Computed values

At the HSE06 level, Cu₄SiGeS₆ [P1] shows a formation energy per atom of -0.50 eV atom⁻¹.

According to PET-OMAD-S+D3(BJ) (machine-learned potential), ScSbSe3 [R3m] has an average volume per atom of 23.3 Å^3/atom.

At the LDA level, a (11-20)-oriented surface of CdMgSSe [P3m1] (thickness t = 10.4 Å) shows a calculated E_g of 1.97 eV.

According to vdW-DF2, Pd₃Tl₂Se₄ [Fmmm] (remark: doubtful: the gap is so narrow that the bands may be crossed or inverted) has a calculated E_g of 0.08 eV.

According to r2SCAN+rVV10, a (010)-oriented surface of Pd₃Rb₂S₄ [Fddd] (thickness t = 5.4 Å) (remark: doubtful: it includes the strain energy of another functional's geometry) has a γ_surf of 0.90 J/m^2.

According to PBEsol+DMFT, Al₃NiTi [Cmcm] has a largest paramagnetic-state d-shell local moment at long times of 0.311 μ_B, a highest instantaneous on-site magnetic moment of the d electrons of 1.698 μ_B and a quasiparticle mass enhancement of 1.257.

According to r2SCAN, a Rh-for-W substitution (RhW) in WSrO₄ [C2/c] (1 of 4 replaced) has a lattice parameter along the a axis of 7.662 Å, a cell parameter along the b axis of 12.00 Å, a cell length c of 5.418 Å, an average nearest-neighbor distance at the 4-coordinate dopant site of 1.788 Å and a per-atom volume change ΔV/V_0 of 0.060 %.

At the MS-PBEl level, Al₇Co₂Cu₂ [C2/m] (remark: doubtful: it includes the strain energy of another functional's geometry) shows a formation energy per atom of -0.29 eV atom⁻¹.

At the r2SCAN level, Al₂ZnAu₈ [P-1] shows a density of states within about 0.4 eV of the Fermi energy of 0.230 states/eV per atom.

At the optB88-vdW level, a Ni-for-Pd substitution (NiPd) in L21 InPd₂Sc (1 of 16 replaced) (remark: doubtful: it includes the strain energy of another functional's geometry) shows a ΔE_sub of 0.80 eV.

According to PBEsol, a (100)-oriented surface of Al₂NiRhLa [P4/nmm] (thickness t = 4.3 Å) has a density of states within about 0.2 eV of the Fermi energy of 0.602 states/eV per atom.

According to r2SCAN, CuNiTe [F-43m] has a density of states within about 0.4 eV of the Fermi energy of 0.521 states/eV per atom.

At the r2SCAN+D4 level, a Te-for-Po substitution (TePo) in Al₂HgPo₄ [I-4] (1 of 20 replaced) (remark: doubtful: it includes the strain energy of another functional's geometry) shows a ΔE_sub of -0.38 eV.

According to PET-OMAD-S (machine-learned potential), a (100)-oriented surface of AuScY₂ [Imm2] (thickness t = 3.6 Å) has a γ_surf of 1.17 J/m^2.

According to r2SCAN, a Hf-for-Ti substitution (HfTi) in Ti₃MgN [R-3m] (1 of 21 replaced) has a density of states within about 0.4 eV of the Fermi energy of 0.704 states/eV per atom.

According to AM05, a neutral Pt-on-Si antisite defect (PtSi) (4-fold site) in Pt₄Sr₂Si₃ [C2] (vs. pure elements, 36 atoms/cell) (remark: doubtful: it includes the strain energy of another functional's geometry) has a defect formation energy of 1.74 eV.

At the PBEsol level, a F-for-O substitution (FO) (site 2 of 3) in AgPd₄O₈ [C2/m] (1 of 16 replaced) shows a ΔE_sub of -1.06 eV.

At the r2SCAN+D3(BJ) level, a sheet of Hf2ZrS4Te2 [C2/m] (2 layers) shows a valence band maximum below the vacuum level of 5.23 eV.

According to rev-vdW-DF2, a neutral Ir-on-Cu antisite defect (IrCu) in Ga₂CuIr₂MnTi₂ [P-4m2] (vs. pure elements, 32 atoms/cell) (remark: doubtful: it includes the strain energy of another functional's geometry) has a defect formation energy of -0.68 eV.

At the HSE06 level, K2MgH3F [Immm] shows an average volume per atom of 15.7 Å^3/atom.

According to HSE12, InPt₅ [P-62m] has a density of states within about 0.4 eV of the Fermi energy of 0.660 states/eV per atom.

According to r2SCAN, a (100)-oriented surface of GaIn₃P₄ [I-42m] (thickness t = 11.5 Å) has a calculated E_g of 1.49 eV. Experiment gives In0.75Ga0.25P (P63mc) a band gap of 1.6 eV (nanostructure, 10 K, photoluminescence assigned to band-to-band emission).

At the rVV10 level, an atomically thin sheet of PdSeO₃ [C2/m] (number of layers: 1) shows an E_vac − E_CBM of 4.62 eV.

According to PBEsol, Sn₂In₄Au₃ [I-4m2] has an incompressibility of 73 GPa.

According to HSE06+D3(BJ), an atomically thin sheet of Ga₂TeS [P6₃mc] (2-layer-thick film) (remark: doubtful) has an E_vac − E_CBM of 3.57 eV.

According to r2SCAN+D3(BJ), AlAgAu₂ [P4/mmm] has a density of states within about 0.2 eV of the Fermi energy of 0.249 states/eV per atom.

At the r2SCAN level, a (11-20)-oriented surface of SnTi₂N [R3m] (thickness t = 7.7 Å) shows a vacuum work function of 3.65 eV.

At the HISS level, the (010) surface of Lu2Si2O7 [P21/c] (10.6 Å film) shows a calculated E_g^dir of 6.527 eV. In the lab, bulk Lu2Si2O7 (C2/m) shows an optical gap of 7.15 eV (10 K, exciton peak in synchrotron VUV luminescence excitation).

At the r2SCAN+D3(BJ) level, an atomically thin sheet of RhPoAt [C2/m] (number of layers: 1) shows a cleaving energy of 0.37 J/m^2.

According to vdW-DF-C09, a neutral Sb vacancy (VSb) (next to 1 Al and 3 In) in Al₄In₄As₅Sb₃ [Cm] (vs. pure elements, 32 atoms/cell) (remark: doubtful: it includes the strain energy of another functional's geometry) has a defect formation energy of 1.84 eV.

According to rVV10, an atomically thin sheet of V₂Se [P4/nmm] (2-layer-thick film) has a vacuum work function of 4.17 eV.

At the PBEsol level, a (110)-oriented surface of CuLaCa₂ [P4mm] (thickness t = 10.2 Å) shows a density of states within about 0.2 eV of the Fermi energy of 1.214 states/eV per atom.